Calculated properties

| formula | space group | functional | result | observed |
|---|---|---|---|---|
| CoF2 | Fm-3m | r2SCAN+U | bulk modulus 139 GPa | CoF2 (rutile, P42/mnm): bulk modulus 110.41 GPa (298 K, adiabatic, Hill average from single-crystal elastic constants, ultrasonic pulse) |
| Hg5CrO6 | C2/c | r2SCAN+U | volume 18.2 Å³/atom | volume 17.91 Å³/atom (diffraction) |
| RbKPbO$_{3}$ | C2/c | r2SCAN+SOC | r2SCAN gap with the coupling 1.87 eV | - |
| CsSnF3 | Pnma | DFT (r2SCAN) | hole mass (along b) 1.2 m_e; hole mass (along c) 2.5 m_e; hole mass (along a) 6.5 m_e | - |
| SrAu$_{2}$SnGe | P4/nmm | DFT (r2SCAN) | electrons per atom (filled shells, Ge 4s) 1.7; band centre from the Fermi level (filled shells, Ge 4s) -8.74 eV; electrons per atom (filled shells, Ge 4p) 3.4; band centre from the Fermi level (filled shells, Ge 4p) -3.18 eV | - |
| Ta$_{3}$VC$_{2}$As$_{2}$ | P3m1 | DFT (r2SCAN) | reflectance (450 nm) 45 %; reflectance (550 nm) 52 %; reflectance (633 nm) 55 %; reflectance (650 nm) 55 % | - |
| Sc6Pd5Ag | Immm | DFT (r2SCAN) | nearest neighbours (Sc–Pd) 2.84 Å; nearest neighbours (Sc–Ag) 2.90 Å | - |
| B1 HoTe | - | r2SCAN+rVV10 | volume 28.1 Å³/atom | volume 28.23 Å³/atom (diffraction) |